Calculated properties

1. orthorhombic SnTi3, (110)-oriented surface: DFT-r2SCAN γ_surf 1.5 J m-2
2. Al3ZnRh4 (space group No. 229): DFT-r2SCAN calculated Eg 0.0 eV
3. Sc2CSe (space group No. 166): DFT-r2SCAN crystal density 4.60 g cm⁻³, energy relative to the most stable decomposition products 7 meV/atom, E_coh 5.93 eV atom⁻¹, DOS at EF 0.05 per eV per atom
4. LiAlSe2 (space group I-42d): G0W0 with spin-orbit coupling calculated Eg 4.8 eV; vs experiment: LiAlSe2 (Pna21): band gap 3.6 eV (powder, optical band gap)
5. TeO2 (space group No. 43): HSE06, of the electrons alone, at long wavelengths Δn 0.297, refractive index 2.025; vs experiment: TeO2 (phase not stated): refractive index 2.26 (single crystal, at 630 nm, anomalous Bragg diffraction geometry); TeO2 (tellurite, Pbca): size of the birefringence 0.35 (single crystal, at 671 nm)
6. Zn2HgCu2Si2Te8 (space group No. 81), temperature: 300: DFT-r2SCAN lattice contribution to the thermal conductivity at room temperature, maximized over direction (Boltzmann equation, r2SCAN functional) 2.86 W m-1 K-1, direction-averaged phonon thermal conductivity of the isotopically pure crystal at room temperature from the Boltzmann transport equation with r2SCAN 2.38 W m-1 K-1, 4ph scattering rate Γ_4ph normalised by the total rate for heat-carrying modes at room temperature (BTE with r2SCAN force constants) 14.9 %, phonon mean free path at 50% cumulative lattice thermal conductivity at room temperature (BTE, r2SCAN) 63.4 nm, phononic thermal conductivity κph parallel to the crystallographic a axis at room temperature from the BTE at the r2SCAN level 2.86 W m-1 K-1, κ_lat,b (300 K, BTE, r2SCAN) 2.86 W m-1 K-1
7. AgCsTe (space group No. 12): r2SCAN+rVV10 V/N 38 A^3/atom
8. Ag2BiZn2GaTe2O12 (space group I41/acd): DFT-HSE06 calculated Eg 2.7 eV
9. ZnPt4Si3 (space group No. 6): DFT-r2SCAN ΔEf -0.7 eV atom⁻¹
10. InLaP2S6 (space group No. 4): DFT-HSE06 calculated Eg 2.4 eV
11. Be3MgSe4 (space group No. 121): DFT-r2SCAN V/N 19 A^3/atom
12. TlI2 (space group No. 14), (012)-oriented surface: r2SCAN+rVV10 (remark: perhaps lowered by a distortion) γ_surf 0.2 J m-2
13. Cu2TiSe3 (space group C2/m): DFT-HSE06 ΔEf -0.8 eV atom⁻¹
14. AlMnAsSe (space group No. 25): DFT-r2SCAN ΔEf -0.8 eV atom⁻¹
15. AlBeSiO3N (space group No. 11): DFT-PBEsol total magnetic moment per atom 0.0 Bohr magnetons per atom
16. InCs2Sb2 (space group No. 63): r2SCAN+rVV10 ΔEf -0.6 eV atom⁻¹